PBEsol predicts that baddeleyite-type HfO2 has a theoretical smallest direct gap of 4.040 eV. In experiments on HfO2 (P21/c), the smallest direct gap is 5.61 eV (monoclinic, powder, 300 K, diffuse reflectance).
HISS gives Ga5P3Sb2 (R3m) a theoretical smallest direct gap of 0.748 eV and a hole mass (harmonic mean over directions) of 0.181 m_e.
HSE06 predicts that BeZn3Hg2S5Se (Cm, monoclinic) has a theoretical smallest direct gap of 1.692 eV.
DD-PBE0 predicts that anatase (TiO2) ([100] axis strained by +1.5%, remaining dimensions unchanged) has a theoretical smallest direct gap of 3.867 eV. In the lab, unstrained TiO2 (anatase, I41/amd) shows a smallest direct gap of 3.5 eV.
r2SCAN+D3(BJ) predicts that KBrF2 (P63/mmc, hexagonal) has a theoretical smallest direct gap of 3.093 eV.
PBEsol predicts that Pb6MgSe7 (I4/mmm, tetragonal) (in the Pb6CdSe7 lattice) has a theoretical smallest direct gap of 0.422 eV.
TASK predicts that CsRbTe (P4/nmm, tetragonal) has a theoretical smallest direct gap of 4.359 eV.
HSE06 predicts that SiGe (Imm2) (at 1 GPa) has a theoretical smallest direct gap of 0.864 eV.